Computed values

WMoSe₂S₂ (Pmma) / HSE06+D3 / computed lowest direct bandgap 1.64 eV / ρ_calc 7.80 g cm⁻³ / E_hull (compound itself excluded from the hull) 11 meV atom⁻¹ [lab value: WMoSe2S2 (alloy, P63/mmc): optical gap 1.74 eV (nanostructure, UV-Vis absorbance)]
V₃SbO₁₀ (P1) / DFT-r2SCAN / computed lowest direct bandgap 2.38 eV
Cs2KTlF6 (Fm-3m) / DFT-HSE06 / computed lowest direct bandgap 6.16 eV
La2Hf2O5S2 (I4/mmm) / DFT-HSE06 / computed lowest direct bandgap 3.28 eV / computed Eg^SOC 3.21 eV
SiP₂ (Pnma) / DFT-HSE06 / computed lowest direct bandgap 1.05 eV / ρ_calc 2.41 g cm⁻³ / E_hull (compound itself excluded from the hull) 50 meV atom⁻¹ [lab value: SiP2 (orthorhombic layered, Pnma): smallest direct gap 2.26 eV (polarisation-resolved reflectance contrast)]
Ba3Hg3Sb4 (I-43d) / DFT-HSE06 / computed lowest direct bandgap 0.46 eV
hexagonal Y₂O₂S (P3̄m1) / DFT-HSE06 / computed lowest direct bandgap 4.38 eV / ρ_calc 4.92 g cm⁻³ / E_hull (compound itself excluded from the hull) -96 meV atom⁻¹ [lab value: density 4.9 g/cm³ (hexagonal)]
CaBi₂O₄ (C2/c) / DFT-HSE06 / computed lowest direct bandgap 3.72 eV
NF3 (R3c) / DFT-HSE06 / computed lowest direct bandgap 9.08 eV
CsNi₃ScHf₂Te₆ (P31m) / DFT-HSE06 / computed lowest direct bandgap 1.57 eV / computed Eg^SOC 0.88 eV
LaBiO₂Te (Cmcm) / DFT-HSE06 / computed lowest direct bandgap 1.96 eV
ordered In₁.₅Ga₀.₅O₃ (Ia3̄) / DFT-HSE06 / computed lowest direct bandgap 2.87 eV / computed Eg^SOC 2.79 eV / ρ_calc 6.94 g cm⁻³ / E_hull (compound itself excluded from the hull) 45 meV atom⁻¹
wolframite InTaO4 (P2/c) / DFT-HSE06 / computed lowest direct bandgap 5.50 eV
Sm₃O₃(AsO₄) (P2₁/c) / DFT-HSE06 (remark: 4f levels left out) / computed lowest direct bandgap 4.25 eV
LiYSnTe₃ (Imm2) / DFT-HSE06 / computed lowest direct bandgap 1.58 eV
TlAgZn₂As₂S₆ (I222) / DFT-HSE06 / computed lowest direct bandgap 2.52 eV
Zn₂SiO₄-III / DFT-HSE06 / computed lowest direct bandgap 4.66 eV / ρ_calc 4.20 g cm⁻³ / E_hull (compound itself excluded from the hull) 13 meV atom⁻¹ [lab value: Zn2SiO4 (willemite, R-3): band gap 5.4 eV, density 3.9 g/cm³]
ordered K₀.₅Li₀.₅O (P4/nmm) / DFT-r2SCAN / computed lowest direct bandgap 2.70 eV
YCuZnAs₂ (P3m1) / HSEsol / computed lowest direct bandgap 1.19 eV / ρ_calc 6.40 g cm⁻³ / E_hull (compound itself excluded from the hull) -18 meV atom⁻¹
Be3AlN3 (P-31m) / DFT-HSE06 / computed lowest direct bandgap 5.57 eV / ρ_calc 3.16 g cm⁻³
α-GeS / DFT-HSE06 / computed lowest direct bandgap 1.70 eV / computed Eg^SOC 1.68 eV [lab value: smallest direct gap 1.6 eV (single crystal, room-temperature absorption), band gap 1.65 eV (orthorhombic, direct)]
CaNb₂O₆ (C2/m) / r2SCAN+U / computed lowest direct bandgap 4.18 eV / computed Eg^SOC 4.18 eV
GaSiPN₄ (R3̄) / DFT-HSE06 / computed lowest direct bandgap 5.74 eV
BaTeO3 (R-3) / DFT-HSE06 / computed lowest direct bandgap 5.46 eV / computed Eg^SOC 5.26 eV / ρ_calc 4.91 g cm⁻³ / E_hull (compound itself excluded from the hull) 67 meV atom⁻¹ [lab value: BaTeO3 (P21/m): smallest direct gap 3.8 eV (powder, diffuse reflectance), band gap 3.7 eV (powder, diffuse reflectance)]
ordered ZnSe₀.₅S₀.₅ (R3m) / DFT-HSE06 / computed lowest direct bandgap 2.67 eV
MoB₂O₆ (C2) / DFT-HSE06 / computed lowest direct bandgap 5.82 eV / computed Eg^SOC 5.82 eV / ρ_calc 2.37 g cm⁻³ / E_hull (compound itself excluded from the hull) 52 meV atom⁻¹
YOF (P2/c) / DFT-HSE06 / computed lowest direct bandgap 6.82 eV [lab value: YOF (R-3m): band gap 7.2 eV (powder)]
BaAg₂GeS₄ (I4̄2m) / DFT-HSE06 / computed lowest direct bandgap 2.17 eV
ScTi₂Co₂Sb₃ (Pmn2₁) / DFT-HSE06 / computed lowest direct bandgap 0.29 eV
CaDy₂Ta₂WN₆ (C222₁) / DFT-HSE06 (remark: 4f levels left out) / computed lowest direct bandgap 0.86 eV
YI₂ (R3m) / DFT-r2SCAN / computed lowest direct bandgap 0.65 eV
SnGeSi2 (Pna21) / DFT-HSE06 / computed lowest direct bandgap 0.91 eV